[PBE+U] rutile TiO₂(0 0 1) surface (P4₂/mnm), 8.8 Å thick film (remark: doubtful: it includes the strain energy of another functional's geometry): surface energy = 1.57 J/m²; vs experimental value: TiO2 (rutile, P42/mnm): mean surface energy 2.2 J/m² (surface enthalpy)
[DFT-LDA] ordered PbS₀.₈Se₀.₂(1 1 0) surface (I4/mmm), 8.8 Å thick film: mean distance to the nearest neighbour = 2.859 Å, distance between the film's outermost nuclei = 5.962 Å, shortest distance between two atoms = 2.821 Å
[DFT-LDA] SnMoS₄ (P-6m2), neutral S vacancy (VS) (next to 3 Mo), (0001)-oriented, in-plane biaxial strain of +2.4%, supercell size 24 atoms: net spin moment of the cell = 0.000 μB, largest spin moment on one atom = 0.000 μB
[DFT (PBEsol)] W₂MoN₃ (P-6m2): lattice constant a = 2.848 Å, lattice constant c = 8.595 Å
[DFT (PBE)] Pb, (0001) film, thickness of about 12 Å, with substitution of the outermost Pb by Sn: density of states within about 0.2 eV of the Fermi level = 0.529 states/eV per atom
[DFT (PBE)] Co₃Ge₂(11-20) surface (P-6m2), 5.9 Å thick film: magnetic moment = 0.58 μB per atom
[optB88-vdW] ordered Hf₀.₅Ti₀.₅Si(1 0 0) surface (Pmn2₁), 5.5 Å thick film: work function = 4.18 eV
[DFT (PBEsol)] PbCdSe₂ (R-3m): bulk modulus = 63 GPa
[vdW-DF-cx] Fe₃Ni₂(0 0 1) surface (Immm), 6.7 Å thick film (remark: doubtful: it includes the strain energy of another functional's geometry): surface energy = 3.08 J/m²
[DFT (PBE)] alpha-MnSO₄, neutral Mn vacancy (VMn), cell size N_atoms = 36: net spin moment of the cell = 23 μB, largest spin moment on one atom = 4.426 μB
[DFT (PBEsol)] argutite (GeO₂), (0 0 1) surface, 7.2 Å thick film: electron affinity = 6.41 eV
[DFT (PBE)] CuO(1 0 1) surface (P4₂/mmc), 10.1 Å thick film: density of states within about 0.2 eV of the Fermi level = 0.594 states/eV per atom
[PBE+D3(BJ)] CsBiF₆(11-20) surface (R-3), 12.4 Å thick film: electron affinity = 6.86 eV
[MACE-MPA-0 (machine-learned potential)] NiSi3P4 (Fmm2), As substituting for Si (site 2 of 2), under +0.75% of biaxial strain in the (110) plane, 1 in 12: substitution energy = 1.12 eV
[PW91] Mg2Ga3AlO8 (Imm2), neutral Ga vacancy (4-fold site), 28-atom cell: net spin moment of the cell = 3 μB, largest spin moment on one atom = 0.615 μB
[DFT (PBEsol)] ordered In₀.₂₅Ga₀.₂₅Al₀.₅N (I-4): volume = 11.8 Å³ per atom
[DFT-LDA] GaAlN2 (P3m1), (11-20) surface, 7.9 Å film: calculated band gap = 2.16 eV
[r2SCAN meta-GGA] beta-Ga2O3 (C2/m), (001) surface, 5.6 Å film: ionization energy = 7.07 eV
[DFT (PBE)] thortveitite-type In2Ge2O7 (C2/m), (110) surface, 5.3 Å film: electron affinity = 5.86 eV
[PET-OMAD-S (machine-learned potential)] HfTiSe4 (C2/m), sheet, 1 layer (remark: doubtful: it includes the strain energy of another functional's geometry): formation energy = -1.20 eV per atom
[DFT (PBEsol)] marcasite FeS₂: volume = 13.0 Å³ per atom; vs experimental value: volume 13.61 Å³/atom (diffraction)
[r2SCAN+rVV10] Sr₂CrO₄Cl (Pbcm), neutral interstitial C (Cᵢ), 32-atom host supercell, chemical potentials taken from the elemental phases (remark: doubtful: it includes the strain energy of another functional's geometry): formation energy = 3.82 eV
[rev-vdW-DF2] Nb₃MoS₈ (Cm), sheet, 1L: formation energy = -1.10 eV per atom
[DFT (PBEsol)] hcp Re(11-20) surface (P6₃/mmc), 6.9 Å thick film (remark: doubtful: it includes the strain energy of another functional's geometry): surface energy = 3.97 J/m²